Computed values

VSnS2Se2 (Pm), +1.5% biaxial strain in the (100) plane; LDA; volume 20.7 Å^3/atom
N (P63/mmc, No. 194); HSE06+D3; calculated Eg^dir 9.332 eV; vs lab value: N2 (Pa-3): optical gap = 8.5 eV (film, 6 K, VUV absorption)
Cr1 Fe2 Ru1 (I4/mmm, No. 139); PBEsol (remark: doubtful); c12 223.0 GPa; c13 168.2 GPa; c33 371.1 GPa; c44 197.3 GPa; max. atomic spin moment ms 1.095 Bohr magnetons; VRH Poisson's ratio 0.249
Cs2 F6 K1 Mo1 (Fm-3m, No. 225); PBEsol; volume 19.2 Å^3/atom
ordered YSc0.5In0.5N2 (Pmm2, No. 25); HSE06; volume 13.2 Å^3/atom
Al1 As2 In2 P1 (Pm, No. 6); Hartree-Fock; calculated Eg^dir 6.920 eV
Al5 Cu3 Ir1 Ni1 (Cm, No. 8); LAK (remark: doubtful: it includes the strain energy of another functional's geometry); E_form -0.42 eV per atom
Au4 Ba3 Ca3 Cd1 (Cm, No. 8); PET-MAD-S 1.6 (machine-learned potential) (remark: without LO-TO splitting); ω_max(Γ) 197 cm-1
Co3 Si1 Ti2 (P63/mmc, No. 194); r²SCAN; electronic DOS in a window of about ±0.4 eV centered on the Fermi energy 0.956 states/eV per atom; Hill shear modulus 103.7 GPa; Young's modulus E in the Hill approximation 269.0 GPa; c11 419.1 GPa; c12 106.7 GPa; c13 134.8 GPa
Ag1 F6 K1 Na1 Rb1 (F-43m, No. 216); SevenNet-0 (machine-learned potential) (remark: without LO-TO splitting); ω_max(Γ) 459 cm-1
Pd1 Pt3 Si4 (Cm, No. 8); LDA; electronic DOS in a window of about ±0.4 eV centered on the Fermi energy 0.254 states/eV per atom
W2S3Se (Cm); GFN1-xTB (tight binding) (remark: doubtful: it relaxed to a cell whose proportions differ from the given one's by over 8%); calculated Eg 1.63 eV
Br6 Ca1 In1 Pb1 Tl1 (R3, No. 146); HSE06; E_form -1.34 eV per atom
CaLaAg (I4mm), on the lattice of CaLaZn; PBEsol; bulk modulus B0 37 GPa
MgCd3Se3Te (P3m1), on the lattice of MgZn3Se3Te; HSE06; calculated Eg 1.43 eV
Ga1 Ni2 Pt1 Sc4 (R-3m, No. 166); PET-OMat-S (machine-learned potential); c44 30.00 GPa; VRH Poisson's ratio 0.347; longitudinal sound velocity vl (polycrystalline) 4.766 km s⁻¹; transverse acoustic velocity vT in polycrystalline form 2.305 km s⁻¹; θD^el 298.7 K